Computed values

crystal & space group & case & theory & remark & result & experiment \\
\hline
ordered Ga0.2Al0.8As & I-4m2, No. 119 & - & GFN1-xTB (tight binding) & - & G_VRH 28.20 GPa; Young's modulus E in the Hill approximation 73.85 GPa; Poisson's ratio νH in the Hill approximation 0.309; theoretical Vickers hardness (Hv, empirical model) 4.259 GPa; longitudinal sound speed in the polycrystalline material 4.966 km/s; S-wave velocity of the polycrystalline material 2.609 km/s & - \\
HfTaNb2Ni4Si8 & I4mm & spins alternating (101) planes & HSEsol & - & density of states within about 0.4 eV of the Fermi energy 0.283 states/eV per atom; spin polarization near the Fermi level -7.94 %; maximum spin magnetic moment on a single atom 0.512 Bohr magnetons & - \\
Mg2ScSbO6 & R3, No. 146 & - & r2SCAN & - & ΔEf -2.81 eV/atom & - \\
Ir2Co2PtAl5 & C2/m, No. 12 & - & MS1 & doubtful: it includes the strain energy of another functional's geometry & ΔEf -0.88 eV/atom & - \\
LuCuO2 & R-3m, No. 166 & uniaxially strained by -2.4% along [1-100], zero transverse strain & PBEsol & - & strain energy per atom 5.981 meV atom⁻¹; uniaxial stress (+ tensile, − compressive) -4.878 GPa & - \\
Mo5V3 & Cmmm, No. 65 & - & PBEsol & - & density of states within about 0.2 eV of the Fermi energy 0.514 states/eV per atom & - \\
La2Zn5Al3 & P-4m2, No. 115 & at 1.5 gigapascals & HSE06 & - & calculated electronic band gap 0.00 eV & - \\
Cd4SSe2Te & I-4m2 & - & LDA & - & calculated electronic band gap 0.00 eV & - \\
InHO & P-1, No. 2 & - & LDA & doubtful: it relaxed to a cell whose proportions differ from the given one's by over 8% & ΔEf -0.95 eV/atom & - \\
Sc3Zr3MnSb2 & P-62m, No. 189 & at 3 gigapascals & r2SCAN & - & magnetic moment 0.23 μ_B/atom & - \\
ZnPbTe2 & P4/mmm, No. 123 & - & optB88-vdW & without LO-TO splitting & ω_max(Γ) 121 1/cm & - \\
Th3P4-type Hf3N4 & - & -2.4% uniaxial deformation along [111] & PET-OMat-S (machine-learned potential) & - & V/N 10.7 Å3/atom & unstrained Hf3N4 (I-43d): volume 10.75 Å³/atom (diffraction) \\
C6H22Br4N2Sn & P-1, No. 2 & at 2 gigapascals & r²SCAN+D3(BJ) & - & calculated minimum direct band gap 4.601 eV & - \\
NpGa3 & P4/mmm, No. 123 & +1.5% uniaxial deformation along [110] & r2SCAN & not the ground state & magnetic moment 0.00 μ_B/atom & - \\
Heusler MnCo2Si & Fm-3m, No. 225 & (111) in-plane biaxial strain of -1% & PET-OMat-S (machine-learned potential) & - & strain energy per atom 3.333 meV atom⁻¹; average in-plane stress (tensile positive) -4.763 GPa & - \\
YNi2O6 & P-31m & - & PBEsol & - & ΔEf -1.48 eV/atom & - \\
ZrSnTe4 & Cmc2_1, No. 36 & +2.25% uniaxial deformation along [010] & HSE06+D3 & - & a 4.049 Å; unit cell dimension b 17.00 Å; c lattice constant 11.33 Å; density ρ 6.136 g/cm3; average nearest-neighbor distance 2.815 Å; shortest bond length from Te to its first coordination sphere 2.715 Å & - \\
MnZnGa4O8 & F-43m & -2% biaxial strain in the (111) plane & r2SCAN & - & magnetic moment 0.36 μ_B/atom & - \\
SrSiTaVO8 & P3, No. 143 & - & mBEEF & - & electron band mass 4.56 m_e & - \\
KMnAs & P4/nmm & at 4.5 GPa & PBEsol & - & incompressibility 49 GPa & - \\
NpAsTe & P4/nmm, No. 129 & - & PET-OMat-S (machine-learned potential) & - & V/N 25.3 Å3/atom & - \\
Sr2Au6In & Fm-3m, No. 225 & at 0.5 gigapascals & PBEsol & doubtful & density of states within about 0.2 eV of the Fermi energy 0.252 states/eV per atom & - \\
Ga2AlAs3 & Cmc2_1, No. 36 & Cmc21 chemical order, 44% hetero-pairs & HSE06 & - & ΔEf -0.52 eV/atom & - \\
Cu2Li2MoO4 & C2/m & - & PBEsol & - & min. optical phonon freq. at Γ (imag. as negative) 91.24 1/cm & - \\
MnCu5Sb & P4/mmm & - & PBEsol & - & V/N 14.2 Å3/atom & - \\
MnFe2Ni & P4/mmm, No. 123 & - & vdW-DF-cx & doubtful & density of states within about 0.2 eV of the Fermi energy 1.110 states/eV per atom; average electron speed at the Fermi level 3.030 10⁵ m/s; spin polarization near the Fermi level 7.84 %; maximum spin magnetic moment on a single atom 1.779 Bohr magnetons & - \\
Al2BiSbO8 & Immm, No. 71 & - & HSE06 & - & calculated minimum direct band gap 2.076 eV & - \\
wurtzite LiBr & - & - & HSE06@PBE & - & calculated minimum direct band gap 6.064 eV & LiBr (NaCl structure, Fm-3m): band gap 7.95 eV \\
UO3 & P212121 & +1.8% shear strain between [100] and [010] & SOGGA11-X & - & calculated electronic band gap 6.17 eV & unstrained UO3 (phase not stated): band gap 2.3 eV \\
PtRhNiAl3 & P4mm, No. 99 & - & HISS & doubtful: it includes the strain energy of another functional's geometry & total energy with respect to the I4/mmm-ordered phase 7.212 meV atom⁻¹ & - \\
Nb6MnAl & Pm-3 & - & r2SCAN & - & V/N 16.8 Å3/atom & - \\
VPt2S2Se4 & P3m1, No. 156 & spins antiparallel between neighbouring (0001) planes & HSE06+D3(BJ) & - & magnetic moment 0.00 μ_B/atom & - \\